## LaRu2RhB2 (Cmmm)
r²SCAN results
atomic volume: 13.6 Å³/atom

## Mg5Cu3Sb5 (Imm2)
r²SCAN results
atomic volume: 21.8 Å³/atom

## Li3La2P3 (R-3m)
r2SCAN+rVV10 results
atomic volume: 20.2 Å³/atom

## Cs2ZnH4 (Pnma)
r²SCAN results
atomic volume: 21.4 Å³/atom

## GeTe (Pmn21)
r2SCAN+D4 results
atomic volume: 28.1 Å³/atom
measured: GeTe (Fm-3m): volume = 27.16 Å³/atom (diffraction)

## BeB2C2 (Pmmn)
r2SCAN+rVV10 results
atomic volume: 7.7 Å³/atom

## Ba2Sc3Rh9 (P4/mmm)
r²SCAN results
atomic volume: 19.9 Å³/atom

## Ba4Bi2Co4O13 (P1)
r2SCAN+U results
atomic volume: 14.9 Å³/atom

## TbNiCd (Cmcm)
r²SCAN results
atomic volume: 20.1 Å³/atom

## CoBe3Al2 (R-3m)
r²SCAN results
atomic volume: 10.2 Å³/atom

## Li4OsO6 (C2/m)
r2SCAN+rVV10 results
atomic volume: 9.2 Å³/atom

## BaPr3Ni4 (P2/c), spin-paired calculation
r²SCAN results
atomic volume: 24.2 Å³/atom

## NaAlSi (P4/nmm)
r2SCAN+rVV10 results
atomic volume: 20.4 Å³/atom
measured: volume = 21.03 Å³/atom (diffraction)

## Sr3ErRhO6 (R-3c)
r²SCAN results
atomic volume: 14.1 Å³/atom

## Tl4Al2O5 (C2)
HSE results
atomic volume: 18.6 Å³/atom

## LuThSb (I4/mmm)
r2SCAN+rVV10 results
atomic volume: 28.2 Å³/atom